DFT results

MnCoNiAl (F-43m)
functional: r²SCAN
volume per atom: 12 A^3/atom

ThOS (P4/nmm)
functional: HSE
volume per atom: 18 A^3/atom
observed: volume 17.66 Å³/atom (diffraction)

palladium diselenide (PdSe2) (No. 15)
functional: r²SCAN+rVV10
volume per atom: 20 A^3/atom
observed: PdSe2 (Pbca): volume 21.20 Å³/atom (diffraction)

AgTaS2 (P63/mmc)
functional: r²SCAN+rVV10
volume per atom: 19 A^3/atom